{"compound": "ScIn3N4", "space_group": "No. 221", "system": "-1.5% biaxial strain in the (001) plane", "method": "MACE-MPA-0+D3(BJ) (machine-learned potential)", "lowest Γ-point phonon frequency excluding acoustic modes (imaginary reported as negative) [cm-1]": 107.1}
{"compound": "boron nitride (BN)", "space_group": "No. 42", "system": "at 4 GPa", "method": "DFT (LDA)", "remark": "without LO-TO splitting", "top zone-centre optical mode [cm-1]": 1413, "measured": "BN (hexagonal, AA' stacking, P63/mmc) at ambient pressure: highest zone-centre phonon = 1366 cm⁻¹ (Raman spectroscopy)"}
{"compound": "GeTiCSn", "space_group": "No. 156", "method": "PET-OMat-S (machine-learned potential)", "volume [A^3/atom]": 19}
{"compound": "Sn3SiO8", "space_group": "No. 10", "method": "HSE06@PBE", "calculated direct gap E_g,dir [eV]": 2.849}
{"compound": "GeSi2N4", "space_group": "No. 160", "system": "at 16 GPa", "method": "MACE-MPA-0 (machine-learned potential)", "volume [A^3/atom]": 9}
{"compound": "ZrTaF6", "space_group": "No. 225", "method": "SevenNet-0 (machine-learned potential)", "volume [A^3/atom]": 19}
{"compound": "B2 TiNi", "space_group": "Pm-3m", "method": "MACE-MPA-0 (machine-learned potential)", "K_0 [GPa]": 139, "measured": "bulk modulus = 140 GPa (B2)"}
{"compound": "Nb4CS3", "space_group": "P3m1", "method": "DFT (LDA)", "volume [A^3/atom]": 14}
{"compound": "CoPd", "space_group": "No. 156", "system": "-1.2% uniaxial strain along [0001]", "method": "DFT-PBE", "mean transverse normal strain [%]": 0.344}
{"compound": "BaSrIrO4", "space_group": "No. 107", "system": "+1.6% biaxial strain in the (001) plane", "method": "SevenNet-l3i5 (machine-learned potential)", "strain energy per atom [meV per atom]": 4.710, "mean biaxial stress (tension positive) [GPa]": 2.917}
{"compound": "RuCo2NiSi8", "space_group": "No. 12", "system": "at 3 GPa", "method": "SevenNet-0 (machine-learned potential)", "volume [A^3/atom]": 13}
{"compound": "titanium nitride (TiN)", "system": "-0.5% uniaxial strain along [001]", "method": "PET-OMat-S (machine-learned potential)", "strain energy per atom [meV per atom]": 0.364, "σ (uniaxial, tension positive) [GPa]": -2.407}